At the r2SCAN+rVV10 level, NaVO2(IO3)2·H2O (P2_1, no. 4) shows a volume of 12.8 Å³ per atom. Experiment gives it a volume of 13.60 Å³/atom (293 K, diffraction).
At the r2SCAN+rVV10 level, AgSb4Te7 (P-3m1) shows a resistivity times mean free path along worst axis of 83.4 ×10⁻¹⁶ Ω m².